Computed values

Bi2In4S9 (space group P21/m); HSE06 with spin-orbit coupling; computed energy band gap: 2.17 eV
Ba2GeSe4 (space group P21/m); DD-r2SCANH with spin-orbit coupling; computed energy band gap: 2.79 eV
SrHfO3 (space group Pnma); HSE; computed energy band gap: 5.86 eV; vs experiment: SrHfO3 (Pnma): band gap = 6.1 eV (film, spectroscopic ellipsometry)
AgInTe2 (space group P-4m2); r2SCAN+rVV10; computed energy band gap: 0.26 eV; vs experiment: AgInTe2 (chalcopyrite, I-42d): band gap = 0.96 eV
Ag3AuS2 (space group R-3m); DD-r2SCANH with spin-orbit coupling; computed energy band gap: 3.08 eV
wurtzite GaN (space group P63mc); r²SCAN; computed energy band gap: 2.37 eV; vs experiment: band gap = 3.4 eV (2H)
Ca3PbS4 (space group Pm-3m); HSE; computed energy band gap: 1.47 eV
alpha-NaVO3 (space group C2/c); HSE; computed energy band gap: 5.02 eV; vs experiment: band gap = 3.1 eV (powder, 295 K, diffuse reflectance)
CsDyMo2O8 (space group P2/c); HSE (remark: 4f levels left out); computed energy band gap: 5.02 eV
TlGe3SbTe5 (space group Cm); HSE; computed energy band gap: 0.30 eV
Pb2HfZrO6 (space group R3); HSE; computed energy band gap: 4.10 eV
Sc11W12MoO48 (space group P2/m); r2SCAN+U; computed energy band gap: 1.57 eV
Dy6C3S2 (space group C2/m); r²SCAN (remark: 4f levels left out); computed energy band gap: 0.00 eV
Y7ScIn8Te16 (space group R-3m); HSEsol; computed energy band gap: 0.00 eV
Ag2AlBSe4 (space group I-4); HSE; computed energy band gap: 2.36 eV
Na2ReO3 (space group C2/m); HSE; computed energy band gap: 3.16 eV
ordered GeTe0.75Se0.25 (space group P2/c); r2SCAN+rVV10; computed energy band gap: 0.32 eV
Y8Ti4Sn3GeO28 (space group P2/m); r2SCANh; computed energy band gap: 4.32 eV
Y2GeI2 (space group R-3m); HSE06+D3; computed energy band gap: 0.47 eV
CuGa3As2Te2 (space group P-4m2); HSE06+D3; computed energy band gap: 1.08 eV
Ba7MgGe8O24 (space group P1); HSE; computed energy band gap: 5.24 eV
Pb3(PO4)2 (space group C2/c); HSE; computed energy band gap: 4.61 eV
Al2TeSe4 (space group I4/m); HSE; computed energy band gap: 2.19 eV
hexagonal ZnTe (space group P63mc); DD-r2SCANH with spin-orbit coupling; computed energy band gap: 2.34 eV; vs experiment: ZnTe (P63mc): band gap = 2.3 eV (nanostructure, micro-photoluminescence of single nanowires at room temperature)
anti-Ruddlesden–Popper Ca4Bi2O; HSE; computed energy band gap: 1.45 eV
CuNiO2 (space group C2/m); r2SCAN+U; computed energy band gap: 1.15 eV; vs experiment: CuNiO2 (phase not stated): band gap = 2.4 eV (sol-gel film on p-Si)
Y7ScPd40Sn8 (space group I4/mmm); r²SCAN; computed energy band gap: 0.00 eV
Na15Pt8InH16F64 (space group C2); HSE; computed energy band gap: 1.99 eV
TlVO3 (space group Pbcm); evGW0; computed energy band gap: 5.12 eV
HfV2O6 (space group Pbcn); r2SCANh; computed energy band gap: 1.47 eV
La2CoGaO6 (space group Pmma); HSE; computed energy band gap: 3.12 eV
BaCu2O2 (space group I41/amd); r²SCAN; computed energy band gap: 1.58 eV